* MgBaSO (Cmcm): AM05 calculated band-gap energy 2.46 eV
* In2N (I4_1/amd): PET-OMat-S (machine-learned potential) volume per atom 18.1 A^3/atom
* TiLiNaTeO6 (R3): RPA@r2SCAN E_f -2.13 eV/atom
* In2Ga3Sb2As3 (Imm2): HSE06 hybrid DFT calculated direct gap Eg,dir 0.277 eV
* Ga2Ag2TeSe3 (C2): HISS calculated band-gap energy 1.83 eV
* Ag3PS4 (Pmn21), +1.5% biaxial strain in the (001) plane: HISS calculated band-gap energy 2.80 eV; vs measured: unstrained Ag3PS4 (Pmn21): optical gap = 2.43 eV (at room temperature, by diffuse reflectance)
* ZnAuCuGeTe4 (I-4): MS1 (remark: doubtful: it includes the strain energy of another functional's geometry) E_f -0.16 eV/atom
* AlPd3 (R-3m): DFT (PBEsol) volume per atom 14.3 A^3/atom
* KAuI2 (C2/m): r2SCAN meta-GGA average electronic part of the relative permittivity 2.669, isotropically averaged refractive index n(λ → ∞) 1.634
* CdMgSi2Sb3P (P1): HISS+SOC (remark: doubtful: it includes the strain energy of another functional's geometry) mixing energy relative to MgCdSi2P4 and MgCdSi2Sb4 in the I-4 structure 26.61 meV atom⁻¹
* AgInTe2 (R3m): HSE03 calculated band-gap energy 0.00 eV; vs measured: AgInTe2 (I-42d): band gap = 1.0 eV (approximate)
* Bi3Pb4Au4Sb (P-43m): DFT (PBEsol) compression modulus 69 GPa
* InAlLa2Sr4O2 (I4/mmm): MACE-MPA-0 (machine-learned potential) compression modulus 47 GPa
* Cd3BeS2Se2 (R3m), +0.5% biaxial strain in the (10-10) plane: RS-DDH calculated band-gap energy 1.95 eV
* Nb2TaS6 (Cm): optPBE-vdW electronic DOS in a window of about ±0.4 eV centered on the Fermi energy 0.698 states/eV per atom, maximum zone-centre vibrational frequency of the computational cell 378.6 1/cm, mixing energy relative to TaS2 and NbS2 in the R3m structure -1.124 meV atom⁻¹
* Zn3Ag2Mg (P6/mmm), on the lattice of MgPd2Zn3: HISS+SOC electronic DOS in a window of about ±0.2 eV centered on the Fermi energy 0.216 states/eV per atom